HfZr2CN2 [I4mm] / MACE-MPA-0 (machine-learned potential) / bulk elastic modulus: 261 GPa
rock-salt CaS / GGA-PBE / bulk elastic modulus: 57 GPa [lab value: bulk modulus = 64 GPa (high-pressure equation of state)]
CaHg [R-3m] / PET-OMAD-S (machine-learned potential) / bulk elastic modulus: 39 GPa
Mg8PbGe3 [Pm-3m] / PET-OMAD-S (machine-learned potential) / bulk elastic modulus: 46 GPa